DFT-r2SCAN predicts that La3 O1 Te2 (C2/m, no. 12) has a DOS within ~0.4 eV of E$_{F}$ of 0.472 states/eV per atom and a Γ-point frequency of the computational cell's topmost phonon branch of 212.6 cm^-1.
DFT-PBEsol gives Mg2 Rh1 (C2/c, no. 15) a bulk modulus B of 89 GPa.
DFT-PBEsol predicts that ordered Ba$_{0.5}$Ca$_{0.5}$S$_{2}$ (P2/c, no. 13) has a bulk modulus B of 43 GPa.
optB88-vdW predicts that HfZrCSi (Pmn21) has a DOS within ~0.2 eV of E$_{F}$ of 0.482 states/eV per atom.
DFT-HSE06 predicts that CsCl-type cadmium monoxide has a calculated band gap of 0.0 eV. When CdO (Fm-3m) is measured, the optical gap is 2.29 eV (polycrystal, direct, Burstein-shifted, electron concentration 0.9 to 1.6e20 cm-3, photocurrent quantum yield spectra).
r2SCAN+D3(BJ) gives hexagonal Sb$_{2}$Te (P$\bar{3}$m1, no. 164) (biaxially strained by +1.5% in the (10$\bar{1}$0) plane) a lowest q = 0 optical phonon frequency ν$_{opt}$ (minus sign if imaginary) of 21.58 cm^-1.
DFT-r2SCAN gives Ag1 Au1 S2 (C2/m, no. 12) (under uniaxial strain of -1% in the [100] direction) a DOS within ~0.2 eV of E$_{F}$ of 0.102 states/eV per atom.
DFT-PBEsol predicts that Al1 C2 In1 Ti4 (P$\bar{6}$m2, no. 187) has a formation energy from the elements of -0.8 eV/atom.
DFT-HSE06 gives Ag$_{6}$TeO$_{6}$ (silver orthotellurate) (R$\bar{3}$, no. 148) (remark: doubtful: it relaxed to a cell whose proportions differ from the given one's by over 8%) an average electron effective mass of 0.49 m0.
DFT-r2SCAN predicts that β-dialuminium titanium pentaoxide (Cmcm, no. 63) has an average volume per atom of 10 Å^3/atom.
DFT-r2SCAN predicts that Bi1 Na3 S4 (I$\bar{4}$2m, no. 121) (remark: doubtful) has a hole effective mass m$_{h}$* harmonically averaged over directions of 2.108 m0.
MACE-MPA-0+D3(BJ) (machine-learned potential) predicts that Ba1 La3 N3 O3 Sr2 (Cm, no. 8) has a Hill-averaged shear modulus G$_{H}$ of 51.66 GPa, a Young's modulus (Voigt–Reuss–Hill average) of 131.4 GPa, a Γ-point frequency of the computational cell's topmost phonon branch of 433.9 cm^-1, a formation energy referenced to the R3m phases of BaLaNO and SrLaNO of 3.407 meV atom⁻¹, a Poisson's ratio (Voigt–Reuss–Hill average) of 0.272 and a polycrystalline longitudinal sound velocity of 5.173 km s⁻¹.
DFT (LDA) predicts that SrCO$_{3}$ (strontium carbonate) (R3m, no. 160) has an average volume per atom of 12 Å^3/atom. As measured, SrCO3 (Pnma) has a volume of 12.76 Å³/atom (diffraction).
HSEsol+SOC predicts that O4 Pb1 Zn2 (Fd$\bar{3}$m, no. 227) has an average volume per atom of 12 Å^3/atom.
DFT-HSE06 gives Br6 Cd1 Rb1 Y1 (P312, no. 149) a calculated band gap of 4.6 eV.
PBE0 predicts that Ag3 As4 Li1 Sr4 (I$\bar{4}$2m, no. 121) (remark: doubtful: it includes the strain energy of another functional's geometry) has a formation energy referenced to the P4/nmm phases of LiSrAs and AgSrAs of -6.107 meV atom⁻¹.
DFT-HSE06 predicts that W (wolfram) (Pm$\bar{3}$n, no. 223) (+1.5% biaxial strain in (001), no Poisson relaxation) has a DOS within ~0.2 eV of E$_{F}$ of 0.262 states/eV per atom, a strain-induced change in total energy of 17.42 meV atom⁻¹ and an average in-plane stress (tensile positive) of 11.26 GPa.
rVV10 predicts that Cu1 Sb1 Zn1 (Cmcm, no. 63) has a bulk modulus B of 43 GPa.
mBEEF predicts that ordered Mg$_{0.8}$Hg$_{0.2}$O (I4/m, no. 87) has an average volume per atom of 10 Å^3/atom.
WC gives Ag7AuSn2Sb2 (Fmm2) a DOS within ~0.4 eV of E$_{F}$ of 0.317 states/eV per atom.
HSE12 gives Ca2AsPS6 (R3) (-0.5% biaxial strain in the (0001) plane) a calculated direct band gap of 3.876 eV.
PET-OMat-S (machine-learned potential) predicts that B1 Ga1 In2 P3 Sb1 (Amm2, no. 38) has a Hill-averaged shear modulus G$_{H}$ of 34.01 GPa, a Young's modulus (Voigt–Reuss–Hill average) of 86.99 GPa, a Γ-point frequency of the computational cell's topmost phonon branch of 579.9 cm^-1, a formation energy referenced to the Amm2 phases of In$_{3}$BP$_{3}$Sb and Ga$_{3}$BP$_{3}$Sb of 29.23 meV atom⁻¹, a Poisson's ratio (Voigt–Reuss–Hill average) of 0.279 and a Vickers hardness (empirical model) of 5.136 GPa.
DFT-PBEsol gives Cd1 Na1 P1 (F$\bar{4}$3m, no. 216) (remark: doubtful: the gap is so narrow that the bands may be crossed or inverted) a calculated direct band gap of 0.118 eV.
revTPSS predicts that Cs2NaMoF6 (Fm-3m) has a highest spin moment of any atom of 2.582 Bohr magnetons.